Simulation summary

SrSnO3 (space group Cmcm)
functional: r²SCAN+D3(BJ)
atomic volume: 13.1 Å³ per atom
expt.: SrSnO3 (Pnma): volume 13.07 Å³/atom (diffraction)

BaSr3Sn2Te6 (space group P1)
functional: DFT-HSE06
formation energy from the elements: -1.37 eV per atom

Au3Ag (space group I4/mmm)
functional: DFT-PBEsol
atomic volume: 16.9 Å³ per atom

Gd2AgZn(110) (space group P4/mmm), 5.1-Å-thick slab
functional: DFT-HSE06
magnetic moment per atom: 4.09 Bohr magnetons per atom

TiVSi4 (space group C2/m)
functional: DFT-r2SCAN
density of states N(E) averaged over approximately E_F ± 0.4 eV: 0.418 states/eV per atom

PtNiSi (space group P4/nmm)
functional: DFT-r2SCAN
density of states N(E) averaged over approximately E_F ± 0.2 eV: 0.109 states/eV per atom

Li2TeF6 (space group P-31m)
functional: DFT-r2SCAN
formation energy from the elements: -2.61 eV per atom

Ga6Al2P3As5 (space group Pm), neutral As vacancy (site 2 of 5), 32-atom cell, from the pure elements
functional: PBEsol+D3
remark: doubtful: it includes the strain energy of another functional's geometry
formation energy: 3.61 eV

CdHg3ZnSe5 (space group Imm2)
functional: Stillinger-Weber (force field)
remark: without LO-TO splitting
maximum zone-center phonon frequency (no LO-TO splitting): 301 cm^-1

In4GaAs5(100) (space group I-4m2), 8.5-Å-thick slab
functional: DFT-r2SCAN
EA: 3.97 eV

Bi6Sb4SeS (space group C2/m)
functional: DFT-r2SCAN
incompressibility: 58 GPa

YMnAlS4 (space group Imma), Sn substituting for Al, 1 in 4
functional: DFT-r2SCAN
remark: not the ground state; doubtful: the moment doesn't fit the electron count, so bands are partly filled on this k-mesh
net magnetic moment of the simulation cell (spin only): 19.39 μB
largest atomic spin magnetic moment: 4.463 μB

PdPtGe (space group P63mc)
functional: DFT-HSE06
density of states N(E) averaged over approximately E_F ± 0.2 eV: 0.247 states/eV per atom

InFeB2O6 (space group R-3), In-site Zn, substitution level 1/4
functional: HISS
remark: not the ground state; doubtful: the run may have ended in a false, metastable or unconverged electronic or spin state
calculated largest spacing between adjacent energy levels near the Fermi level: 3.896 eV
calculated gap between the highest occupied and lowest unoccupied levels: 0.000 eV

BaTa2Se2S4 (space group Cm)
functional: DFT-HSE06
atomic volume: 27.9 Å³ per atom

Ti5NbIr6 (space group Immm), neutral Ir vacancy (next to 5 Ir, 2 Nb and 6 Ti), 24-atom cell
functional: r²SCAN+SOC
density of states N(E) averaged over approximately E_F ± 0.4 eV: 0.656 states/eV per atom

Hf2VC3(110) (space group I4/mmm), 6.7-Å-thick slab
functional: DFT-r2SCAN
surface energy σ: 1.44 J/m2

Ti3VC3 (space group Cmcm), (001) surface, 8.6 Å film
functional: DFT-r2SCAN
density of states N(E) averaged over approximately E_F ± 0.2 eV: 0.460 states/eV per atom

Sc2Se3 (space group Fddd)
functional: DFT-HSE06
calculated minimum direct band gap: 1.480 eV
expt.: band gap 2.13 eV

RhCuSe4 (space group P2/m), Mn substituting for Cu, 1 in 4
functional: DFT-PBEsol
density of states N(E) averaged over approximately E_F ± 0.4 eV: 0.344 states/eV per atom
spin polarisation near the Fermi level: -3.76 %
net magnetic moment of the simulation cell (spin only): 2.811 μB
largest atomic spin magnetic moment: 2.890 μB

Ti2In3(100) (space group P4/m), 10.1-Å-thick slab
functional: DFT-HSE06
work function φ: 4.14 eV

NiB4(11-20) (space group R-3m), 5.8-Å-thick slab
functional: DFT-PBEsol
work function φ: 5.27 eV

BaPbZr2O6 (space group R3)
functional: DFT-PBEsol
atomic volume: 15.6 Å³ per atom

V6RhPt (space group Pm-3), Pd substituting for Rh, 1 in 4
functional: PET-OMAD-S (machine-learned potential)
ΔE_sub: 0.62 eV

SrRuNiO6(11-20) (space group P312), 5.0-Å-thick slab
functional: DFT-HSE06
calculated band gap: 1.91 eV

Ta10IrPd (space group P-1)
functional: DFT-r2SCAN
average distance between Ir and its 14 nearest neighbours: 3.004 Å

Fe2Co3Ni3 (space group P-1), Fe-site Pt, substitution level 1/8
functional: DFT-r2SCAN
density of states N(E) averaged over approximately E_F ± 0.4 eV: 0.884 states/eV per atom
spin polarisation near the Fermi level: -70.10 %
net magnetic moment of the simulation cell (spin only): 49.59 μB
largest atomic spin magnetic moment: 2.809 μB

AgBO2 (space group C2/m)
functional: LAK
calculated largest spacing between adjacent energy levels near the Fermi level: 2.126 eV
calculated gap between the highest occupied and lowest unoccupied levels: 2.126 eV

V8Co (space group I4/mmm)
functional: GAM
density of states N(E) averaged over approximately E_F ± 0.2 eV: 1.229 states/eV per atom

Sc2Ru3In(100) (space group Cmmm), 6.6-Å-thick slab
functional: DFT-HSE06
remark: doubtful: it includes the strain energy of another functional's geometry
surface energy σ: 2.02 J/m2

BaCeN2 (space group P63/mmc), neutral N self-interstitial, 32-atom supercell, referenced to the pure elements
functional: MS1
remark: doubtful: it includes the strain energy of another functional's geometry
formation energy: 1.02 eV

Cs2NaAs (space group P63/mmc)
functional: DFT-PBEsol
remark: doubtful: it relaxed to a cell whose proportions differ from the given one's by over 8%
calculated band gap: 0.38 eV